Calculated properties

formula	symmetry	case	functional	remark	result	experimental value
N4 Nb1 Ti2 V1	C2/m	+2.4% biaxial strain in the (001) plane	GFN1-xTB (tight binding)	-	E_strained − E_unstrained 13.87 meV per atom; average in-plane stress (σxx + σyy)/2 (tensile > 0) 9.859 GPa	-
wurtzite SnC	-	-	DFT-LDA	doubtful: it includes the strain energy of another functional's geometry	ΔEf 0.79 eV per atom	-
C3 Mo1 Ta1 V1	P3m1	-	DFT (PBE)	-	density ρ 9.823 g/cm3; mean nearest-neighbour distance 2.158 Å; lattice parameter along the a axis 3.076 Å; cell length c 7.505 Å; V-site bond length averaged over the 6 nearest neighbours 2.125 Å	-
Br6 Cs1 Na1 Pb2	P4/mmm	at 3 GPa	PBEsol+D3(BJ)	-	cell volume per atom 34.6 Å3/atom	-
AlB2-type YB2	-	+0.8% biaxial strain in the (0001) plane	DFT (PBE)	without LO-TO splitting	highest-frequency Γ mode without LO–TO splitting 592 1/cm	-
TiSiO4	Cmmm	-	DFT-LDA	-	polycrystalline shear modulus in the Voigt-Reuss-Hill approximation 153.1 GPa; Hill-averaged Young's modulus 387.8 GPa; Voigt-Reuss-Hill Poisson ratio ν_VRH 0.267; longitudinal wave speed cL in a polycrystal 10.54 km/s; S-wave velocity of the polycrystalline material 5.947 km/s	-
Ag1 Cl6 K2 W1	Fm-3m	-	PET-MAD-S 1.6 (machine-learned potential)	without LO-TO splitting	highest-frequency Γ mode without LO–TO splitting 348 1/cm	-
F4 Na1 Sb1	R-3m	-	PET-MAD-S 1.6+D3(BJ) (machine-learned potential)	-	cell volume per atom 13.9 Å3/atom	F4 Na1 Sb1 (P21/c): volume 15.83 Å³/atom (diffraction)
NaHF2	R-3m	-3.6% uniaxial strain along [0001]	MACE-MPA-0 (machine-learned potential)	-	frequency of the lowest Γ-point optical mode (negative values denote imaginary frequencies) 153.4 1/cm	-
Al1 B1 N1 Sb1	Pmm2	-	DFT (PBEsol)	-	near-Fermi-level density of states (DOS, window half-width ≈ 0.2 eV) 0.256 states/eV per atom; average Fermi velocity 7.104 10⁵ m/s	-
Cd1 Se1 Te1 Zn1	P3m1	-	DFT-LDA	-	cell volume per atom 27.4 Å3/atom	-
alpha-CsPbI3	Pm-3m	-	RPBE	-	polycrystalline shear modulus in the Voigt-Reuss-Hill approximation 5.88 GPa; Hill-averaged Young's modulus 15.19 GPa; elastic stiffness constant C11 27.28 GPa; elastic stiffness constant C12 4.68 GPa; elastic stiffness constant C44 3.67 GPa	-
hP12-WB2	P63/mmc	-	MACE-MPA-0 (machine-learned potential)	-	ΔEf -0.36 eV per atom	-
zinc blende InP	-	+2.4% biaxial strain in the (110) plane, other dimensions held	PET-MAD-S 1.6 (machine-learned potential)	-	E_strained − E_unstrained 13.69 meV per atom; average in-plane stress (σxx + σyy)/2 (tensile > 0) 3.378 GPa	-
N3 Nb1 Ta3 Zr2	Cm	+1% biaxial strain in the (001) plane	DFT (PBEsol)	-	near-Fermi-level density of states (DOS, window half-width ≈ 0.2 eV) 0.332 states/eV per atom; E_strained − E_unstrained 3.794 meV per atom; average in-plane stress (σxx + σyy)/2 (tensile > 0) 4.375 GPa	-
ordered Sc0.25In0.75N	Cm	-	DFT (r2SCAN)	-	electron band mass 0.15 m_e	-